DFT results

In the lab, TiSe2 (P-3m1) shows a = 3.541, c = 5.986 Å (CdI2 type). We ran r2SCAN0 on 1T-titanium diselenide and found that its lattice constant a is 3.563 Å and its lattice constant c is 6.354 Å.
Experimentally, BaO (Fm-3m) has a = 5.5 Å (fcc). We ran SCAN on rock salt barium monoxide (space group Fm-3m, #225) and found that its lattice constant a is 5.537 Å.
Measurements on CdCr2S4 (Fd-3m) find a = 10.19 Å (spinel). We ran PBE+D3 on spinel cadmium chromium sulfide (space group Fd-3m, #227) (remark: D3 may have made this false) and found that its lattice constant a is 10.175 Å.
Experimentally, PbBr2 (Pnma) has a = 8.068, b = 4.767, c = 9.466 Å (on the paper's own axes). When cotunnite-type lead dibromide (space group Pnma, #62) is calculated with LAK, the lattice constant a is 8.300 Å, the lattice constant b is 4.833 Å and the lattice constant c is 9.915 Å.
Experimentally, BiSBr (Pnma) has a = 8.155, b = 4.064, c = 9.86 Å (powder X-ray diffraction, on the paper's own axes). We ran vdW-DF3-opt2 on demicheleite-(Br) (bismuth sulfide bromide) (space group Pnma, #62) and found that its lattice constant a is 8.185 Å, its lattice constant b is 4.063 Å and its lattice constant c is 9.781 Å.
We ran PBE on beryllium hexaaluminate (BeAl6O10) (space group P21/c, #14) and found that its lattice constant a is 9.014 Å, its lattice constant b is 13.966 Å, its lattice constant c is 9.650 Å and its cell angle β is 90.02 degrees.
Measurements on PtSn (P63/mmc) find a = 4.111, c = 5.446 Å (niggliite). When hexagonal PtSn is calculated with r2SCAN0, the lattice constant a is 4.100 Å and the lattice constant c is 5.451 Å.
Measurements on Tl3AsSe3 (R3m) find a = 9.87, c = 7.094 Å (single crystal). When thallium arsenic selenide (Tl3AsSe3) (space group R3m, #160) is calculated with PBE+D3, the lattice constant a is 9.873 Å and the lattice constant c is 7.110 Å.
As measured, BiNbO4 (Pnna) has a = 5.683, b = 11.717, c = 4.985 Å (diffraction, on the paper's own axes). When BiNbO4 (space group Pnna) is calculated with r2SCAN0, the lattice constant a is 5.660 Å, the lattice constant b is 11.684 Å and the lattice constant c is 4.981 Å.
We ran r2SCAN+D4 on K2FeGe3Se8 (space group P21) and found that its lattice constant a is 7.426 Å, its lattice constant b is 12.350 Å, its lattice constant c is 17.608 Å and its cell angle β is 97.06 degrees.
In experiments on BaO2 (I4/mmm), a = 3.807, c = 6.83 Å. We ran r2SCAN+D4 on CaC2-type barium peroxide and found that its lattice constant a is 3.801 Å and its lattice constant c is 6.835 Å.
When NbCo3 (space group P63mc, #186) is calculated with LDA, the lattice constant a is 4.600 Å and the lattice constant c is 15.058 Å.
When TiCo (Pm-3m) is measured, a = 2.994 Å (bcc, 298 K). We ran OFR2 on B2 TiCo and found that its lattice constant a is 2.969 Å.
When sodium trihydrogen selenite (NaH3Se2O6) (space group P21/c, #14) is calculated with PBE0, the lattice constant a is 5.845 Å, the lattice constant b is 5.082 Å, the lattice constant c is 11.582 Å and the cell angle β is 117.72 degrees.
Experimentally, TiO2 (I41/amd) has a = 3.784, c = 9.515 Å (298 K, diffraction). When anatase titania (space group I41/amd, #141) is calculated with PBEsol, the lattice constant a is 3.770 Å and the lattice constant c is 9.553 Å.
In experiments on K3B6O10Br (R3m), a = 10.125, c = 8.869 Å (296 K, diffraction). We ran revTPSS on K3B6O10Br (space group R3m, #160) and found that its lattice constant a is 10.164 Å and its lattice constant c is 8.993 Å.